Simulation summary

In experiments on CaPtGe (Pnma), the volume is 19.59 Å³/atom (diffraction). HSE06 predicts that CaPtGe [Imm2] has a volume of 19.8 Å³ per atom.
PBEsol gives Ba$_{3}$MoO$_{6}$ [R$\bar{3}$] a volume of 17.9 Å³ per atom.
r²SCAN predicts that ScIn$_{3}$Ga$_{2}$N$_{6}$ [P3m1] has a volume of 14.0 Å³ per atom.
rev-vdW-DF2 gives ZrPt$_{2}$S$_{4}$Se$_{2}$ [Cm] a volume of 21.5 Å³ per atom.
r²SCAN predicts that CdHgS$_{2}$ [P3m1] (1/1 superlattice) has a volume of 25.7 Å³ per atom.
HSE06 gives Ba$_{2}$Zn$_{4}$Al$_{2}$SiGe [Amm2] a volume of 22.0 Å³ per atom.
SOGGA predicts that Na$_{2}$CdS$_{2}$ [P3m1] has a volume of 21.6 Å³ per atom.
HISS gives In$_{3}$GaP$_{4}$ [R$\bar{3}$m] a volume of 19.3 Å³ per atom.
r2SCAN+rVV10 gives SnHfO$_{3}$ [R3m] a volume of 14.2 Å³ per atom.
Experiment gives PdPtF6 (R-3) a volume of 13.11 Å³/atom (diffraction). OFR2 predicts that PdPtF$_{6}$ [R$\bar{3}$] has a volume of 12.9 Å³ per atom.
When Ag3In (Pm-3m) is measured, the volume is 17.79 Å³/atom (diffraction). LDA gives L12 Ag$_{3}$In a volume of 17.1 Å³ per atom.
r2SCAN+D3(BJ) gives CsBH$_{4}$ [F$\bar{4}$3m] a volume of 15.9 Å³ per atom.
In the lab, Ti2S (Pnnm) shows a volume of 14.72 Å³/atom (diffraction). PBEsol gives Ti$_{2}$S [P$\bar{3}$m1] a volume of 15.7 Å³ per atom.
As measured, unstrained BN (F-43m) has a volume of 5.91 Å³/atom (diffraction). rev-vdW-DF2 gives BN [Fmm2] (biaxial ε$_{∥}$ = -2%, (010) plane) a volume of 8.6 Å³ per atom.
HSE06 gives Mg2Hf2AsP3 [Pm] (at 1.5 GPa) a volume of 18.8 Å³ per atom.
PET-OMat-S (machine-learned potential) predicts that ZrAuAl [F$\bar{4}$3m] (biaxial ε$_{∥}$ = +1%, (001) plane) has a volume of 21.3 Å³ per atom.
r²SCAN gives CdHg3Se3Te [Cm] a volume of 30.9 Å³ per atom.
PBEsol gives CsYSe$_{2}$ [P$\bar{3}$m1] a volume of 31.6 Å³ per atom.
r²SCAN predicts that Ge$_{3}$Pb$_{3}$C$_{2}$ [Cm] has a volume of 21.9 Å³ per atom.
LDA predicts that Sc$_{6}$In$_{2}$CN [Fm$\bar{3}$m] has a volume of 17.2 Å³ per atom.
When Cs2Sn2O3 (Pnma) is measured, the volume is 26.63 Å³/atom (diffraction). GAM gives Cs$_{2}$Sn$_{2}$O$_{3}$ [R$\bar{3}$m] a volume of 28.9 Å³ per atom.
HSE06 gives MgCuPdAu [Pmmm] a volume of 15.1 Å³ per atom.
Measurements on Ca3SnO (Pm-3m) find a volume of 22.59 Å³/atom (diffraction). LDA gives antiperovskite Ca$_{3}$SnO [Pm$\bar{3}$m] a volume of 20.8 Å³ per atom.
vdW-DF3-opt2 predicts that YSc$_{3}$In$_{2}$N$_{6}$ [P2/m] has a volume of 12.4 Å³ per atom.